Simulation summary

- Ta3NbC4 in P4/mmm, neutral C vacancy (V_C) (next to 6 Ta), 32 atoms per supercell: PBE average outward displacement of the defect's nearest neighbors 0.039 Å, maximum host-atom displacement Δr_max 0.045 Å
- BaCd2P2 in P-3m1, neutral Ba vacancy (V_Ba), 30 atoms per supercell: optB88-vdW calculated largest energy gap near the Fermi level 0.731 eV, calculated energy gap between occupied and unoccupied states 0.000 eV; vs expt.: undoped BaCd2P2 (P-3m1): band gap 1.51 eV (extrapolated with Varshni's formula, for 0 K, by photoluminescence)